Simulation summary

Compound & Space group & System & Functional & Remark & Result & experiment \\
\hline
WS2 & P63/mmc & +2% biaxial strain in the (0001) plane & LDA & - & calculated E$_{g}$ 0.80 eV & unstrained WS2 (P63/mmc): band gap = 1.35 eV (indirect) \\
orthorhombic palladium monosilicide & Pmmn, No. 59 & with the lattice vectors of NiSi & PET-OMat-S (machine-learned potential) & - & minimum optical phonon frequency ω$_{min}$ at the Γ point (imaginary modes negative) 194.4 cm⁻¹ & - \\
tetragonal CdZn$_{2}$O$_{3}$ & I$\bar{4}$m2, No. 119 & - & PBEsol & - & volume per atom 13.2 Å³ per atom & - \\
orthorhombic Fe$_{3}$Pt$_{4}$Ni$_{5}$ & Pmmm, No. 47 & ε_[001] = +1.2%, uniaxial & PBEsol & - & lattice constant a 3.613 Å; lattice parameter b 3.680 Å; c-axis lattice parameter 11.18 Å; density 13.87 g/cm^3; nearest-neighbor distance averaged over all atoms 2.560 Å; shortest center-to-vertex distance in the Pt coordination polyhedron 2.553 Å & - \\
rhombohedral In$_{4}$Ga$_{3}$Sb$_{7}$ & R3m, No. 160 & R3m-type order, 14% pairs of dissimilar atoms & SCAN & doubtful: it includes the strain energy of another functional's geometry & ΔE$_{f}$ -0.15 eV per atom & - \\
orthorhombic Nb$_{3}$CoPd$_{2}$Ge$_{3}$ & Amm2, No. 38 & - & SevenNet-0 (machine-learned potential) & - & ΔE$_{f}$ -0.47 eV per atom & - \\
hexagonal PtAu & P$\bar{6}$m2, No. 187 & +1.5% isotropic strain within the (0001) plane & revPBE & without LO-TO splitting & highest Γ-point phonon frequency 157 cm⁻¹ & - \\
monoclinic Ga$_{6}$P$_{4}$SbAs & Pm, No. 6 & - & PBEsol & - & shortest center-to-vertex distance in the Sb coordination polyhedron 2.544 Å; d$_{max}$ from Sb to its first coordination shell 2.592 Å & - \\
α-titanium & P6$_{3}$/mmc, No. 194 & ε_[0001] = +2.25%, uniaxial & LDA & without LO-TO splitting & highest Γ-point phonon frequency 195 cm⁻¹ & - \\
SnSi3 & C2 & - & r2SCAN & - & Sn-site bond length averaged over the 4 nearest neighbours 2.630 Å & - \\
Ni3Sn & Fm-3m & - & PBE & - & density of electronic states g(E) within roughly 0.2 eV on either side of the Fermi level 0.724 states/eV per atom; Fermi velocity averaged over the Fermi surface 4.581 10⁵ m/s & - \\
orthorhombic FeAl$_{2}$ & Pmmm, No. 47 & - & PBE & - & ΔE$_{f}$ -0.31 eV per atom & FeAl2 (P-1): formation enthalpy = -18.9 kcal/mol, or -0.273 eV/atom (298 K) \\
trigonal InAlP$_{2}$ & P3m1, No. 156 & +1% biaxial strain in (0001), no Poisson relaxation & mBJ & - & calculated E$_{g}$ 2.00 eV & Al0.5In0.5P (alloy, F-43m): smallest direct gap = 2.61 eV (film, 6e+17 carriers per cm³, p-type cladding layer in laser structure, photoreflectance) \\
MgCuPCl & Pmm2 & at 1.5 GPa & PBE & - & calculated E$_{g}$ 0.00 eV & - \\
rutile tin dioxide & P4$_{2}$/mnm, No. 136 & ε_[001] = -2%, uniaxial & rigid-ion Morse (force field) & - & minimum optical phonon frequency ω$_{min}$ at the Γ point (imaginary modes negative) 169.9 cm⁻¹ & - \\
LaNi3 & R-3m & +1% biaxial strain in the (0001) plane & PBE & doubtful & density of electronic states g(E) within roughly 0.4 eV on either side of the Fermi level 0.843 states/eV per atom & - \\
rhombohedral SbFeO$_{3}$ & R3m, No. 160 & ε_[0001] = +1.5%, uniaxial & r2SCAN & - & directional harmonic mean hole mass ⟨1/m$_{h}$*⟩⁻¹ 1.396 mₑ; maximum site-projected spin moment 3.978 μ_B; energy relative to the unstrained structure 0.932 meV per atom; uniaxial stress (tension positive) 1.782 GPa & - \\
orthorhombic RuW$_{2}$NbO$_{8}$ & Cmmm, No. 65 & - & r2SCAN & - & volume per atom 11.2 Å³ per atom & - \\
cubic silver & Fm$\bar{3}$m, No. 225 & - & r2SCAN & - & Fermi velocity averaged over the Fermi surface 14.94 10⁵ m/s & - \\
monoclinic In$_{5}$Al$_{3}$N$_{8}$ & C2/m, No. 12 & +1% isotropic strain within the (010) plane & SCAN & - & directional harmonic mean hole mass ⟨1/m$_{h}$*⟩⁻¹ 0.692 mₑ & - \\
orthorhombic Cr$_{2}$OSeI$_{2}$ & Pmm2, No. 25 & - & rev-vdW-DF2 & - & volume per atom 23.7 Å³ per atom & - \\
marcasite-type ruthenium diarsenide & - & - & r2SCAN & - & Debye temperature from elastic constants 486.8 K & - \\
orthorhombic Fe$_{2}$NiB$_{3}$ & Cmcm, No. 63 & -4.5% isotropic strain within the (001) plane & PBE & - & total magnetic moment per atom 0.11 μ_B/atom & - \\
tetragonal CaLi$_{2}$ & I4/mmm, No. 139 & - & AM05 & - & density of electronic states g(E) within roughly 0.2 eV on either side of the Fermi level 0.772 states/eV per atom & - \\
monoclinic Li$_{2}$GaAlO$_{4}$ & C2/m, No. 12 & - & PET-OMat-S (machine-learned potential) & - & volume per atom 8.7 Å³ per atom & - \\
trigonal Ce$_{2}$ZrO$_{6}$ & P$\bar{3}$m1, No. 164 & - & HSE06 & - & calculated E$_{g}$ 3.50 eV & - \\
BaSrTi2O6 & I4mm & +3.6% shear strain between [100] and [001] & GLLB-SC & doubtful: the cells may differ in a second way, such as a distortion that only some of them made, so their differences needn't come from the stated change & calculated minimum vertical band gap 4.015 eV & BaSrTi2O6 (alloy, Pm-3m): smallest direct gap = 3.96 eV (film, optical transmittance) \\
tetragonal Fe$_{2}$Au$_{3}$Ni$_{3}$ & P$\bar{4}$m2, No. 115 & - & EAM (force field) & - & modulus of rigidity (Hill average) 36.99 GPa; Hill-averaged Young's modulus 101.8 GPa; stiffness matrix element C11 157.3 GPa; stiffness matrix element C12 126.0 GPa; stiffness matrix element C13 123.8 GPa; stiffness matrix element C33 170.8 GPa & - \\
hexagonal Pd$_{6}$Ge$_{2}$Si & P$\bar{6}$, No. 174 & - & PBEsol & doubtful: it includes the strain energy of another functional's geometry & ΔE$_{f}$ -0.61 eV per atom & - \\
CdSnTe2 & Cmmm & +1.5% shear strain between [010] and [001] & PBE & - & nearest-neighbor distance averaged over all atoms 3.082 Å; shortest center-to-vertex distance in the Cd coordination polyhedron 3.038 Å; d$_{max}$ from Cd to its first coordination shell 3.125 Å & - \\
rhombohedral GeHf$_{3}$O$_{8}$ & R3m, No. 160 & - & MACE-MPA-0 (machine-learned potential) & - & ΔE$_{f}$ -3.02 eV per atom & - \\
Sr₂SnRuO₆ & P4/mmm & - & PBE & - & density 6.197 g/cm^3; nearest-neighbor distance averaged over all atoms 2.172 Å; lattice constant a 5.731 Å; c-axis lattice parameter 4.006 Å & - \\